At the PBE+D3(BJ) level, YLuCl₆ [C2] shows a computed direct band gap of 4.712 eV.
According to PBE, GaAlO₃ [R3̄] has a computed direct band gap of 4.215 eV. As measured, GaAlO3 (alloy, R-3c) has a band gap of 6.45 eV (film, XPS energy-loss onset).
According to r²SCAN+D3(BJ), Ge₂O₃H₂ [R3̄] has a computed direct band gap of 5.190 eV.
According to r²SCANh, alpha-NaVO₃ (+2% (001) biaxial strain, out-of-plane dimension fixed) has a computed direct band gap of 4.411 eV. In experiments on unstrained NaVO3 (C2/c), the band gap is 3.1 eV (powder, 295 K, diffuse reflectance).
At the r2SCAN level, In2GaP3 [Imm2] (+4.5% shear strain between [010] and [001]) shows a computed direct band gap of 1.166 eV.
At the PBE0+D3(BJ) level, Zn₆S₄SeTe [P3m1] shows a computed direct band gap of 1.881 eV.
At the LDA level, B1 CaSe shows a computed direct band gap of 2.712 eV. As measured, it has a smallest direct gap of 4.9 eV (NaCl type, single crystal, 2 K, direct gap at X point).
At the PBE0@PBE level, anatase-type ZrO₂ [I4₁/amd] (uniaxial [001] strain of -2.25%) shows a computed direct band gap of 6.761 eV. As measured, unstrained ZrO2 (monoclinic, P21/c) has a smallest direct gap of 5.3 eV (electron energy loss spectroscopy).
At the LDA level, Ge₃Si₃N₈ [C2] (-3% strain along the [001] axis, no transverse cell relaxation) shows a computed direct band gap of 3.286 eV.
At the r²SCAN+rVV10 level, InSbSTe₂ [R3m] shows a computed direct band gap of 0.575 eV.
At the GW (G0W0@PBE) level, vacancy-ordered double perovskite Cs₂SnCl₆ shows a computed direct band gap of 5.256 eV. Experiment gives Cs2SnCl6 (Fm-3m) an optical gap of 4.4 eV (cubic vacancy-ordered perovskite, powder, optical absorption).
At the PBEsol level, SiWO₅ [I4mm] shows a computed direct band gap of 1.694 eV.